DFT results

TiICl<sub>2</sub> in Amm2, No. 38; r2SCAN+U+rVV10; calculated least direct gap 1.56 eV; calculated band gap with spin-orbit coupling 1.53 eV
La<sub>2</sub>NiAu in Pmc2<sub>1</sub>, No. 26; r²SCAN; wavelength (dip in reflectance) 480 nm; reflectance (dip in reflectance) 51 %
LaRh<sub>3</sub>GeB in Cmcm, No. 63; r²SCAN; absorption of a small sphere in water (400 to 700 nm) 14 μm²/μm³; absorption of a small sphere in water (700 to 1350 nm) 4.3 μm²/μm³
Ba<sub>2</sub>LaInO<sub>5</sub> in Cmc2<sub>1</sub>, No. 36; r2SCAN with spin–orbit coupling; r2SCAN gap with the coupling 2.89 eV
YbPu(PO<sub>4</sub>)<sub>2</sub> in C2, No. 5; r²SCAN; net moment 0.3 μB per atom
CuGaZrTe<sub>3</sub> in P2<sub>1</sub>/m, No. 11; r2SCAN+rVV10; shear modulus 19.8 GPa; Young's modulus 50.2 GPa; Poisson ratio 0.27; density 6.34 g/cm³; hydrostatic bulk modulus 35.6 GPa; universal anisotropy index 1.4
SnBaLi₂Se₄ in I4̄2m; r2SCAN+rVV10; field gradient Vzz (Li) 0.176 ×10²¹ V/m²; field gradient's asymmetry (Li) 0.00; quadrupole coupling size (Li) 0.170 MHz; highest NQR line (Li) 0.085 MHz; field gradient Vzz (Ba) -1.13 ×10²¹ V/m²; field gradient's asymmetry (Ba) 0.00
6H-ZnS; r²SCAN; bulk over shear modulus 2.20; longitudinal sound speed 5.52 km/s; transverse sound speed 2.94 km/s; mean sound speed 3.28 km/s; Debye temperature 363 K; minimum lattice thermal conductivity 0.87 W/(m K) [measured: ZnS (F-43m): transverse speed of sound = 2.776 km/s (295 K, Voigt-Reuss-Hill average of measured elastic constants); ZnS (sphalerite, F-43m): longitudinal speed of sound = 5.31 km/s (mean value for mineral); ZnS (β (cubic), F-43m): Debye temperature = 340 K (single crystal)]
Ba<sub>2</sub>Zn<sub>6</sub>Sn<sub>3</sub> in P-62m, No. 189, Sn-119 Mossbauer data; r²SCAN; isomer shift against CaSnO3 or SnO2 (Sn) 1.84 mm/s; quadrupole splitting (Sn) 0.48 mm/s; field gradient Vzz (Sn) -5.52 ×10²¹ V/m²; field gradient's asymmetry (Sn) 0.51
La<sub>2</sub>NiRu in Amm2, No. 38; r²SCAN; energy of formation -0.2 eV per atom
CaAu<sub>2</sub>Al<sub>2</sub> in P4/nmm, No. 129; r²SCAN (remark: metallic, and in good metals electrons carry most of the heat); bulk over shear modulus 3.04; longitudinal sound speed 4.00 km/s; transverse sound speed 1.91 km/s; mean sound speed 2.15 km/s; Debye temperature 235 K; minimum lattice thermal conductivity 0.59 W/(m K)
Ca<sub>8</sub>Rh<sub>2</sub>Ga in Cm, No. 8; r²SCAN; resistivity times mean free path along worst axis 32.6 ×10⁻¹⁶ Ω m²
ordered ScPtGe<sub>0.5</sub>Si<sub>1.5</sub> in Cm, No. 8; HSE06; calculated band gap 0.0 eV
Ba<sub>12</sub>CaAg<sub>6</sub> in Im-3, No. 204; r²SCAN; energy of formation -0.2 eV per atom
ZrFe<sub>3</sub>Ge<sub>2</sub> in P6<sub>3</sub>/mmc, No. 194; r²SCAN; mean Bader charge (Zr) 1.54 e; mean Bader charge (Fe) 0.05 e; mean Bader charge (Ge) -0.85 e
AlMnSr₂S₅ in P1; r²SCAN; electron density of states mass 3.2 m_e; effective density of conduction states at 300 K 1.4e+20 per cm³; distance to the next conduction band of its spin 0.00 eV; hole mass 17 m_e; hole density of states mass 8.5 m_e; effective density of valence states at 300 K 6.2e+20 per cm³